Q: What does HSE06 give for tetragonal O3SrTi?
A: The calculated largest energy gap near the Fermi level is 3.349 eV and the calculated energy separation between the highest filled and lowest empty states is 3.349 eV.
As measured, O3SrTi (I4/mcm) has a band gap of 3.26 eV (perovskite, single crystal, 3 K, optical absorption).

Q: What does HSE06 give for Al substituting for Zn in Zn2SiO5 (Cm) (1 in 8)?
A: The calculated largest energy gap near the Fermi level is 3.538 eV, the calculated energy separation between the highest filled and lowest empty states is 3.538 eV, the total spin magnetic moment of the cell is 1 μ_B and the largest atomic spin magnetic moment is 0.501 μ_B.

Q: What does r2SCAN+D3(BJ) give for S_{Br} (site 2 of 5) in monoclinic Br9CsHf2 (P2/c) (1/36 substitution) (remark: doubtful)?
A: The calculated largest energy gap near the Fermi level is 1.963 eV.

Q: What does SCAN0 give for Te_{S}⁰ (site 3 of 6) in trigonal ordered Mg0.25Zn0.75S0.75Te0.25 (P3m1) (supercell of 48 atoms)?
A: The calculated largest energy gap near the Fermi level is 2.418 eV and the calculated energy separation between the highest filled and lowest empty states is 2.418 eV.